{"formula": "TaSi2P4", "sg": "P63/mmc", "xc": "Eliashberg theory (on r2SCAN's linear response, with PBEsol's spin-orbit correction)", "electronic heat capacity coefficient calculated with r2SCAN, after any correction for spin-orbit interaction [mJ/(mol K²)]": 9.41, "superconducting transition temperature from anisotropic Eliashberg theory in r2SCAN, including any correction for spin-orbit coupling [K]": 7.6, "λ": 0.89, "T_c (isotropic Migdal–Eliashberg) [K]": 5.9, "r2SCAN pairing gap variation over the Fermi surface, with spin-orbit correction if any [%]": 92, "London magnetic penetration depth of the defect-free crystal (r2SCAN plus any SOC correction) [nm]": 129}
{"formula": "zinc-blende ZnS", "sg": "F-43m", "xc": "r2SCAN+rVV10", "average volume per atom [Å³ per atom]": 19, "measured": "volume 19.09 Å³/atom (diffraction)"}